DFT results

r²SCAN run on MoRh2 (Cmcm) finished: G-modulus = 146 GPa, modulus of elasticity in tension = 376 GPa
r2SCAN0 run on Sr16Hf15PoO48 (P-1) finished: formation energy = -3.57 eV atom⁻¹
r²SCAN run on CuNbS3 (Pnma), (001) surface finished: E_vac − E_VBM = 5.84 eV
HSE06 run on Cs2CaCl4 (Pbam) finished: computed min. direct gap = 6.18 eV
r²SCAN run on La5CSb3 (P63/mcm), (10-12) surface finished: work function φ = 2.59 eV
G0W0@r2SCAN run on Na3BO3 (P21/c) finished: computed lowest direct G₀W₀ quasiparticle gap including SOC = 6.74 eV, computed energy difference between the lowest direct and fundamental quasiparticle gaps (G₀W₀ including spin–orbit coupling) = 0.11 eV
r²SCAN run on (01-1) Be6Cd27Ga2S35 surface (P1) finished: surface formation energy = 0.56 J/m^2
r2SCANh run on Mg12N17OSb6 (P1) finished: mean atomic volume = 13.4 Å³ per atom
r²SCAN run on iron monoaluminide (FeAl) (R-3m), H_i finished: Eb of one added H atom = -0.41 eV, volume occupied by a single inserted H atom = 1.0 Å^3, net cell magnetic moment change ΔM for one added H atom = -0.90 μ_B, total moment difference M_tot(host) − M_tot(host + one H atom) = 0.90 μ_B
r²SCAN run on NiP2Zr3 (Pnma) finished: elongation of the Wulff shape = 1.04, flatness of the equilibrium crystal shape = 1.07, dominant facet family's share of the equilibrium crystal shape (ECS) area = 33 %, ⟨γ⟩_Wulff = 1.82 J/m^2, formation energy of a 5 nm nanoparticle = -0.999 eV atom⁻¹, sphericity Ψ of the equilibrium particle shape = 0.94
r2SCAN+U run on (001) Al2BCuO6 surface (Pnma) finished: surface formation energy = 1.44 J/m^2
HSE06 run on 4H-silicon carbide finished: computed band gap = 3.14 eV [experimental value: band gap = 3.2 eV (4H, scanning tunnelling spectroscopy)]
r2SCAN+D4 run on (C16H17ONSe)(C16H17O2N) (P1) finished: bulk modulus = 10 GPa
HSE06 run on LaO2Rb (R-3m) finished: net magnetic moment μ = 0.00 Bohr magnetons per atom
r²SCAN run on Sc3Sn2N2 (R-3m) finished: net magnetic moment μ = 0.00 Bohr magnetons per atom
r²SCAN run on Ba24Zr3RuO31S (P4mm) finished: maximum on-site magnetic moment = 2.06 μ_B, saturation magnetisation μ_0M_s = 0.00 T, energy change from FM to the most stable non-FM ordering = -1.6 meV per magnetic atom